Calculated properties

When monoclinic TiSiO$_4$ (space group #13) is calculated with M05, the calculated smallest direct gap is 5.087 eV.
We ran M06-2X on monoclinic Li$_5$InO$_4$ (space group #10) and found that its calculated smallest direct gap is 8.626 eV.
When 1T-HfSe2 (space group P-3m1) (+2% uniaxial strain along [0001]) is calculated with r²SCAN+D3(BJ), the calculated smallest direct gap is 1.787 eV. Measurements on unstrained HfSe2 (1T, P-3m1) find a smallest direct gap of 2.02 eV (reflectivity).
We ran HSE06 on monoclinic Ga$_2$Al$_3$P$_5$ (space group #5) and found that its calculated smallest direct gap is 2.824 eV.
When BaSrSn (space group F-43m) is calculated with HSE06, the calculated smallest direct gap is 0.726 eV.
We ran N12-SX on akimotoite (MgSiO$_3$) (space group #148) (+4.5% uniaxial strain along [0001]) and found that its calculated smallest direct gap is 8.276 eV. When unstrained MgSiO3 (enstatite, Pbca) is measured, the band gap is 8.8 eV (300 K, normal-incidence specular reflectance).
We ran LDA on Ga2Se3 (space group Cc) (on the lattice of Ga2S3) and found that its calculated smallest direct gap is 0.872 eV. In the lab, unstrained Ga2Se3 (β, Cc) shows a band gap of 1.98 eV (300 K, electrical).
We ran HSE06 on tetragonal MgCd$_2$S$_3$ (space group #119) (+1.5% uniaxial strain along [001]) and found that its calculated smallest direct gap is 2.741 eV.
We ran HSE06+D3(BJ) on trigonal GeGaAsSe (space group #156) (on the lattice of GeGaAsS) and found that its calculated smallest direct gap is 1.468 eV.
We ran HSE06 on trigonal Cs$_2$La$_2$SSe$_3$ (space group #156) and found that its calculated smallest direct gap is 3.365 eV.
We ran r²SCAN+D3(BJ) on InGa2Te2Se (space group Cm) (+1.5% biaxial strain in the (001) plane) and found that its calculated smallest direct gap is 1.363 eV.
We ran HSE06 on tetragonal CdCN$_2$ (space group #122) (on the lattice of ZnCN2) (remark: doubtful: a control may not isolate what it is meant to, or may not be quite as described) and found that its calculated smallest direct gap is 3.859 eV.
We ran WC on orthorhombic SiS$_2$ (space group #58) and found that its calculated smallest direct gap is 1.013 eV.
We ran HISS on rhombohedral Ge$_5$Si$_3$ (space group #160) and found that its calculated smallest direct gap is 1.676 eV.
When rhombohedral IrLiSe₂ (space group R-3m) ((11-20) in-plane biaxial strain of +3%, no out-of-plane cell relaxation) is calculated with r2SCAN, the calculated smallest direct gap is 1.170 eV.
We ran HSE06 on Hf2TiSiC4 (space group P3m1) (at 2 GPa) and found that its calculated smallest direct gap is 1.802 eV.